hexagonal Pd3Ti (space group P63/mmc, no. 194) by PBEsol → density 10.54 g/cm³, E_compound − E_competing phases 14 meV per atom, N(EF) 0.43 per eV per atom
orthorhombic MnYC2 (space group Cmcm, no. 63) by r2SCAN → spectral width of the hyperbolic region 0.00 eV, chroma √(a*² + b*²) 5, L* 74, CIELAB red–green component -3, b* value 4, minimum plasma frequency over polarization directions 2.19 eV
cubic BeLiP (space group F-43m, no. 216) by r²SCAN+rVV10 → volume 13 A^3/atom [experiment: BeLiP (P4/nmm): volume = 13.15 Å³/atom (diffraction)]
SiAs12O20 (space group I-4) by HSEsol → formation energy -1.4 eV/atom